MgCd2Zn3O6 (Cm), ε_biax = +1.2% in the (100) plane | mBJ | harmonic mean of the directional hole effective masses: 1.132 m₀
Zr3Se2S4 (P-1), ε_biax = +1% in the (001) plane | GW (G0W0@PBE) | theoretical Eg (direct): 1.991 eV
rocksalt HgTe | LDA | density of states within about 0.2 eV of the Fermi energy: 0.536 states/eV per atom | mean magnitude of the group velocity on the Fermi surface: 9.303 10⁵ m/s | shear modulus (VRH average): 23.58 GPa | aggregate Young's modulus Y (VRH): 63.26 GPa | elastic constant C11: 114.9 GPa | elastic constant C12: 42.44 GPa [expt.: HgTe (F-43m): shear modulus = 14.7 GPa, Young's modulus = 39.4 GPa (290 K, Hill average from single-crystal stiffnesses)]
BiI (F-43m) | LDA | volume per atom: 49.9 A^3/atom [expt.: BiI (C2/m): volume = 39.78 Å³/atom (diffraction)]
Ca2AuN (Fm-3m) | HSE06@PBE | theoretical Eg (direct): 1.059 eV
Al2GeSiO7 (Cm) | GGA-PBE (remark: doubtful: it includes the strain energy of another functional's geometry) | formation energy per atom: -2.54 eV/atom
eta2-AlCu (C2/m), ε_biax = -2.4% in the (001) plane | PET-OMat-S (machine-learned potential) | volume per atom: 13.6 A^3/atom [expt.: unstrained AlCu (C2/m): volume = 14.03 Å³/atom (diffraction)]
TaRuCoAl (P4mm), ε_biax = +0.75% in the (001) plane | PET-OMAD-S (machine-learned potential) | lowest optical phonon frequency at Γ (imaginary shown as negative): 143.5 cm^-1
AgRhPtBi (F-43m) | MACE-MPA-0 (machine-learned potential) | volume per atom: 18.4 A^3/atom
ZrGeSi2O8 (Imm2) | MS2 | harmonic mean of the directional hole effective masses: 1.635 m₀
HgZnTe2 (R3m), +4.5% shear strain between [1-100] and [0001] | MACE-MPA-0 (machine-learned potential) | E_strained − E_unstrained: 3.094 meV per atom | σ_shear: 0.661 GPa
Ca2AgGa (Amm2) | GGA-PBE | volume per atom: 27.3 A^3/atom